First-principles data

In2MnFeO6 (P21/c) | PBE+U | V/N: 11.4 A^3/atom
Sr2PbTiO6 (P4/mmm) | GGA-PBEsol | frequency of the lowest Γ-point optical mode (negative values denote imaginary frequencies): -274.2 1/cm
beta-CsCl | HSE06@PBE | calculated bandgap energy: 6.17 eV [experimental value: CsCl (Pm-3m): band gap = 8.3 eV]
LaGdV2O6 (P4/mmm), at 4 GPa | HSEsol (remark: not the ground state) | calculated bandgap energy: 0.00 eV
Mg3ZnSe4 (P-43m, no. 215) | r²SCAN | static k value: 7.4
CrMnSb2 (Pnnm, no. 58) | SevenNet-l3i5 (machine-learned potential) | bulk modulus: 70 GPa
GaI3O9 (P63, no. 173), +1.2% isotropic strain within the (0001) plane | GGA-PBE | strain component in the direction normal to (0001): -1.431 %
MgSn3O4 (Cm, no. 8) | DFT-LDA | average electron effective mass: 0.38 m_0
GeSi5C5Sn (Cm, no. 8) | PET-MAD-S 1.6 (machine-learned potential) | G_Hill: 121.0 GPa | Hill-averaged Young's modulus: 294.1 GPa | VRH Poisson's ratio: 0.215 | estimated Vickers hardness (empirical correlation): 18.27 GPa | polycrystalline longitudinal sound velocity: 8.809 km/s | polycrystalline shear wave velocity: 5.306 km/s
NiFe (P4mm, no. 99), -1% isotropic strain within the (001) plane | GGA-PBE | a-axis lattice constant: 2.480 Å | lattice parameter c: 14.56 Å | ρ: 8.495 g/cm³ | average nearest-neighbor distance: 2.480 Å | shortest bond length from Fe to its first coordination sphere: 2.480 Å | maximum distance from Fe to its first-shell neighbors: 2.608 Å [experimental value: unstrained NiFe (tetrataenite, P4/mmm): density = 8.275 g/cm³ (calculated from cell)]
WSeTe, sheet, +2.25% uniaxial strain along a shortest lattice vector, other dimensions held | CHGNet 0.3.0 (machine-learned potential) | frequency of the lowest Γ-point optical mode (negative values denote imaginary frequencies): 92.72 1/cm
Ba2SrTi3O9 (Cm, no. 8), +1% isotropic strain within the (001) plane | MACE-MPA-0+D3(BJ) (machine-learned potential) | total energy per atom referenced to zero strain: 2.372 meV/atom | average in-plane stress (σ_xx + σ_yy)/2 (tensile > 0): 2.879 GPa
NbMoS4, 2D sheet | PW91 | N(E) within ~0.2 eV of E_F: 0.492 states/eV per atom
Mg3SeTe2 (P3m1) | PBE+D3(BJ) | bulk modulus: 41 GPa
GaAl2Sb2As (Imm2, no. 44), +1.5% isotropic strain within the (001) plane | mBJ | calculated bandgap energy: 1.11 eV
InGaPSb (P3m1, no. 156), pressure: 1.5 GPa | GGA-PBEsol | ΔV/V_0: -2.391 %